Compound, Symmetry, System, Functional, Remark, Result, experiment
Pt5B, No. 139, -, PET-OMat-S (machine-learned potential), without LO-TO splitting, top zone-centre optical mode 773 cm-1, -
Pb6SeTe5, No. 12, +1.2% isotropic strain within the (100) plane, GGA-PBE, -, longest Te–neighbour distance in the first coordination sphere 3.320 angstrom, -
Hg2SSe, R-3m, -, GGA-PBE, -, c33 86.35 GPa; c44 16.69 GPa; Hill-averaged Poisson ratio 0.365; longitudinal wave speed c_L in a polycrystal 3.024 km s⁻¹; polycrystalline shear wave velocity 1.396 km s⁻¹; θ_D from elastic constants 164.2 K, -
GeSi7, P-43m, -2.4% biaxial strain in the (001) plane, Tersoff (force field), -, volume per atom 19.8 Å³/atom, -
Pb3SnZr2O9, No. 65, at 12 gigapascals, SevenNet-l3i5 (machine-learned potential), -, volume per atom 13.7 Å³/atom, -
HfSnO4, No. 65, -1.5% isotropic strain within the (001) plane, PET-OMat-S (machine-learned potential), -, volume per atom 12.4 Å³/atom, -
ScInSi2O7, C2, +1% uniaxial strain along [010], GGA-PBE, -, unit cell dimension a 6.637 angstrom; unit cell dimension b 8.759 angstrom; cell parameter along the c axis 4.733 angstrom; mass density 4.064 g/cc; average distance from each atom to its closest neighbor 1.731 angstrom; d_min(Si–first shell) 1.626 angstrom, -
WMoS4, P-3m1, -2% biaxial strain in the (0001) plane, GFN1-xTB (tight binding), doubtful: it relaxed to a cell whose proportions differ from the given one's by over 8%, volume per atom 16.7 Å³/atom, -
SnSiGe2, P-4m2, -1% uniaxial strain along [100], PBE+D3(BJ), -, energy relative to the unstrained structure 0.869 meV per atom; uniaxial tensile stress (negative in compression) -1.066 GPa, -
AlN, Fm-3m, at 10 GPa, GW (G₀W₀@PBE), -, "theoretical direct gap E_g,dir 7.623 eV", "AlN (F-43m): smallest direct gap 5.93 eV (film, spectroscopic ellipsometry)"
CaSeO4, No. 180, -, MACE-MPA-0 (machine-learned potential), -, wavenumber of the lowest-lying optical phonon at the Brillouin zone centre (negative if imaginary) 40.62 cm-1, -
Li4MoFe3P4, No. 38, -, GGA-PBEsol, doubtful: it includes the strain energy of another functional's geometry, enthalpy of formation -0.61 eV per atom, -
zinc-blende Si0.5Ge0.5, -, -, GGA-PBE, without LO-TO splitting, top zone-centre optical mode 401 cm-1, "Si0.5Ge0.5 (diamond-type random alloy, Fd-3m): highest zone-centre phonon 490 cm⁻¹ (film, 300 K, Raman scattering)"
Ba2RuTaO6, No. 123, -, GGA-PBE, -, volume per atom 13.8 Å³/atom, -
Hg2SnSe2Te, No. 44, cell parameters taken from Pb2SnSe2Te, GGA-PBEsol, -, average distance from each atom to its closest neighbor 2.917 angstrom; average distance from the Hg site to its 6 nearest neighbors 3.107 angstrom, -
CsLuTi2O6, No. 123, -, MACE-MPA-0 (machine-learned potential), without LO-TO splitting, top zone-centre optical mode 801 cm-1, -